Computed values

AuCl6CuK2 (I4/mmm) | LDA | volume: 23.1 Å³/atom
CrNaS2 (P-3m1) | MGGAC | largest spin moment on one atom: 3.013 μB; vs expt.: CrNaS2 (O3-type layered, rhombohedral, R-3m): ordered moment 3 μB (for Cr, quoted experimental value)
cyclododecasulfur (S), at p = 6 GPa | rev-vdW-DF2 | hole mass (harmonic mean over directions): 0.870 m_e
Cs5LiSbAs (R3m) | HSE06 | calculated band gap: 1.22 eV
NiO2Rb3 (P42/mnm), under uniaxial strain of +0.75% in the [110] direction | GGA-PBEsol | net magnetic moment: 0.17 μB/atom
InMn2 (Cmcm) | r²SCAN (remark: not the ground state; doubtful: it relaxed to a cell whose proportions differ from the given one's by over 8%; without LO-TO splitting) | highest zone-center phonon frequency: 223 cm-1
AsBa2H (P4/nmm) | r²SCAN | hole mass (harmonic mean over directions): 0.450 m_e | shear modulus (Hill average): 18.60 GPa | Young's modulus (Hill average): 47.47 GPa | elastic constant C11: 55.24 GPa | elastic constant C12: 29.79 GPa
GeMo2Ru2Si3 (P4mm) | PET-OMat-S (machine-learned potential) | volume: 13.7 Å³/atom
C4H4TlI3N2 (P-1) | rVV10 | formation energy: -0.18 eV/atom
Hf2TiCrN4 (Imma), Imma order with 62% unlike pairs | r²SCAN | volume: 10.5 Å³/atom
CuHfIr (Cmcm) | HSE06 | volume: 16.2 Å³/atom
Mg2S5Zn3 (Imm2), under uniaxial strain of -1% in the [010] direction | GGA-PBEsol | hole mass (harmonic mean over directions): 0.474 m_e | energy relative to the unstrained cell: 0.514 meV/atom | uniaxial stress, positive in tension: -0.721 GPa
Ga5InSr2Zn2 (C2) | r²SCAN+SOC | density of states within about 0.2 eV of the Fermi level: 0.322 states/eV per atom
CoHf2Rh (P4/mmm) | r²SCAN | density: 13.32 g/cm³ | mean distance to the nearest neighbour: 2.738 Å | lattice constant a: 3.149 Å | lattice constant c: 6.523 Å | mean distance from the Co site to its 8 nearest neighbours: 2.715 Å
Ba2SrCaSe3S (P1) | SevenNet-l3i5 (machine-learned potential) | volume: 32.1 Å³/atom
Al5Ir3Pt2 (P4/mmm), biaxially strained by +2% in the (001) plane, cell otherwise fixed | r²SCAN | mean distance to the nearest neighbour: 2.652 Å | shortest distance from Pt to its first shell of neighbours: 2.701 Å | longest distance from Pt to its first shell of neighbours: 3.367 Å
AgPt5 (P4/mmm), +0.8% isotropic strain within the (100) plane | EAM (force field) | energy relative to the unstrained cell: 1.626 meV/atom | mean in-plane stress, positive in tension: 2.102 GPa
Al7Mo6 (R-3m), under uniaxial strain of +2% in the [0001] direction | EAM (force field) (remark: doubtful: it relaxed to a cell whose proportions differ from the given one's by over 8%) | energy relative to the unstrained cell: 4.193 meV/atom | uniaxial stress, positive in tension: 4.184 GPa
AgBC4N4 (P-43m), -0.8% isotropic strain within the (001) plane | GAM | median energy of the optical transitions: 7.745 eV | energy relative to the unstrained cell: 0.007 meV/atom | mean in-plane stress, positive in tension: -0.069 GPa
C14H12O8S4 (P-1), under uniaxial strain of +3.6% in the [100] direction | HSE06+D3(BJ) | calculated band gap: 1.70 eV
CSe2 (Pbcn), at p = 2 GPa | GGA-PBEsol (remark: doubtful: it includes the strain energy of another functional's geometry) | enthalpy relative to the P42/mnm structure: -17.94 meV/atom
B2O6SnV (R-3), under uniaxial strain of -2.4% in the [0001] direction | PBEsol+DMFT | calculated band gap: 0.49 eV
Mn2IrCo2PdAl2 (P-4m2) | GGA-PBEsol | volume: 12.6 Å³/atom
Cu2FeAlO4 (P312) | rigid-ion Morse (force field) | highest zone-centre vibration of the computed cell: 954.7 cm⁻¹ | energy relative to the P-3m1 order: -13.59 meV/atom
GdTe2 (P4/nmm), under uniaxial strain of +1% in the [001] direction | GGA-PBEsol | net magnetic moment: 2.30 μB/atom
Mo2SeTe7V2 (P3m1), same cell size and shape as W2Mo2SeTe7 | r²SCAN+rVV10 | net magnetic moment: 0.16 μB/atom
ClISn (Pnma) | HSE06 | mean electron effective mass: 0.47 m_e
FN2Na2 (C2/m) | PET-MAD-S 1.6 (machine-learned potential) | lowest optical phonon at the zone centre (negative if imaginary): 165.9 cm⁻¹
Mn3CoMoGe3 (P6322) | MACE-MPA-0 (machine-learned potential) | bulk modulus: 121 GPa
Ti2TaV3C4 (P-3m1) | r²SCAN | lattice constant a: 3.044 Å | lattice constant c: 14.50 Å | density: 6.817 g/cm³ | mean distance to the nearest neighbour: 2.064 Å
CsI2KO12Ti2 (C2), +0.8% isotropic strain within the (001) plane | GGA-PBEsol | volume: 16.6 Å³/atom
MoRe2Te6 (C2/m), at p = 8 GPa | rev-vdW-DF2 | calculated band gap: 0.00 eV